First-principles data

formula & symmetry & system & experimental value & theory & remark & result \\
\hline
SrRh6Sn3Bi & P-6m2 & - & - & LAK & - & average DOS within approximately ±0.4 eV of the Fermi level 0.436 states/eV per atom \\
VIr3 & Pm-3m & at 2 GPa & - & BEEF-vdW & - & K_0 318 GPa \\
Pd5ZnSb & P4/mmm & - & - & PBEsol & - & formation enthalpy -0.39 eV atom⁻¹ \\
orthorhombic Li₂RbBrCl₂ & Immm, No. 71 & - & - & PBEsol & - & formation enthalpy -1.85 eV atom⁻¹ \\
tetragonal AlPd₈ & I4/mmm, No. 139 & at 6 GPa & - & EAM (force field) & - & atomic volume 14.4 Å^3/atom \\
trigonal Zn₂Be₄Se₅Te & P3m1, No. 156 & - & - & HSE06 & - & unit cell dimension a 3.816 angstrom; c 18.93 angstrom; ρ_calc 4.793 g/cc; average nearest-neighbour interatomic distance 2.286 angstrom; shortest Te–neighbor distance in the first coordination shell 2.380 angstrom; first-shell Te bond distance (max.) 2.627 angstrom \\
NaLiTa2O6 & R3 & R3 order with 23% unlike pairs & - & SevenNet-l3i5+D3(BJ) (machine-learned potential) & - & formation enthalpy -2.52 eV atom⁻¹ \\
monoclinic ZnAg₂AsSeS₃ & Cm, No. 8 & Cm order with 50% unlike pairs & - & r2SCAN & - & configurational energy (P1 ordering taken as zero) -25.22 meV per atom \\
monoclinic Pt₃SnS₃Se₅ & Pm, No. 6 & +2% biaxial strain in the (001) plane & - & r2SCAN+D3(BJ) & - & first-shell Pt bond distance (max.) 2.539 angstrom; strain component in the direction normal to (001) -3.652 % \\
rhombohedral Ge₃Si₃N₈ & R3, No. 146 & - & - & PBEsol & - & electron effective mass 0.36 m_0 \\
orthorhombic AlCuCo & Imma, No. 74 & - & - & EAM (force field) & - & atomic volume 13.7 Å^3/atom \\
cubic LiRb₂AsF₆ & Fm3̄m, No. 225 & -3.6% uniaxial strain along [001] & - & HSE06 & - & atomic volume 15.0 Å^3/atom \\
tetragonal NbGeO₄ & I4̄, No. 82 & - & - & r2SCAN+D3(BJ)-ATM & - & formation enthalpy -1.95 eV atom⁻¹ \\
monoclinic C₂H₁₀N₂OTe₃W & P2₁/c, No. 14 & - & - & rVV10 & without LO-TO splitting & highest phonon wavenumber at q = 0 (without LO–TO splitting) 3144 cm⁻¹ \\
monoclinic CdK₂Cl₄ & C2/m, No. 12 & - & - & r2SCAN & - & atomic volume 27.1 Å^3/atom \\
Ba2AsBr & R-3m & - & - & PBEsol & - & K_0 28 GPa \\
tetragonal TaNbVO₆ & P4₂nm, No. 102 & spins ferromagnetic & - & HSE06 & - & total magnetic moment per atom 0.33 μB/atom \\
Nb3SnS5Se3 & P3m1 & at 0.5 GPa & - & r2SCAN+rVV10 & - & unit cell dimension a 3.506 angstrom; c 23.89 angstrom; ρ_calc 5.187 g/cc; average nearest-neighbour interatomic distance 2.541 angstrom; shortest S–neighbor distance in the first coordination shell 2.489 angstrom; first-shell S bond distance (max.) 2.501 angstrom \\
rhombohedral Sn₄SSe₂Te & R3m, No. 160 & - & - & PET-MAD-S 1.6 (machine-learned potential) & - & elastic stiffness c44 22.56 GPa; Poisson's ratio (Voigt–Reuss–Hill average) 0.270; polycrystalline longitudinal sound velocity 2.930 km/s; polycrystalline transverse sound velocity 1.646 km/s; Debye temperature from elastic constants 178.6 K \\
rhombohedral Ni₃PtLa₂ & R3̄m, No. 166 & - & - & HSE06 & - & atomic volume 17.3 Å^3/atom \\
CsAlS2 & C2/c & on the lattice of CsAlSe2 & - & RS-DDH & - & calculated band gap 5.22 eV \\
orthorhombic Zn₄Pd₃CuBa₂ & C222, No. 21 & - & - & r2SCAN & - & atomic volume 20.9 Å^3/atom \\
monoclinic AlGaInSb₃ & Cm, No. 8 & - & - & PBEsol & - & atomic volume 26.5 Å^3/atom \\
SiSn & I-4 & - & - & GFN1-xTB (tight binding) & - & Voigt–Reuss–Hill shear modulus 25.19 GPa; Hill-averaged Young's modulus 67.05 GPa; elastic stiffness c11 89.78 GPa; elastic stiffness c12 42.76 GPa; elastic stiffness c13 59.35 GPa; elastic stiffness c33 101.5 GPa \\
rhombohedral C₃H₁₂AlN & R3m, No. 160 & - & - & HSE06+D3 & - & electron effective mass 1.67 m_0 \\
orthorhombic MgHg₃S₄ & Amm2, No. 38 & - & - & HSE12 & - & calculated band gap 1.46 eV \\
RhNiP & P4/nmm & - & - & LDA & - & K_0 273 GPa \\
monoclinic sodium hydrogen selenide & C2/m, No. 12 & - & - & rev-vdW-DF2 & doubtful & c 7.250 angstrom \\
CuSiO3 & Pmma & -0.8% biaxial strain in the (001) plane & CuSiO3 (orthorhombic, CuGeO3 type, Pmma): a = 8.774, b = 2.833, c = 4.636 Å (powder, standard setting, X-ray diffraction, on the paper's own axes) & r2SCAN+D3(BJ) & not the ground state & unit cell dimension a 8.542 angstrom; cell parameter along the b axis 2.809 angstrom; c 4.644 angstrom; ρ_calc 4.161 g/cc; average nearest-neighbour interatomic distance 1.683 angstrom; shortest Si–neighbor distance in the first coordination shell 1.616 angstrom \\
tetragonal HfAl₂BaO₆ & P4/mmm, No. 123 & - & - & SevenNet-0 (machine-learned potential) & - & formation enthalpy -2.88 eV atom⁻¹ \\
triclinic AlGaMgSe₂TeS & P1, No. 1 & P1 order with 50% unlike pairs & - & HSE06 & - & total energy minus that of the P1 configuration in which 100% of pairs are unlike 8.394 meV per atom \\
tetragonal Cr₂Mo₃C₂N₃ & I4mm, No. 107 & - & - & HSE06 & doubtful & total magnetic moment per atom 0.48 μB/atom \\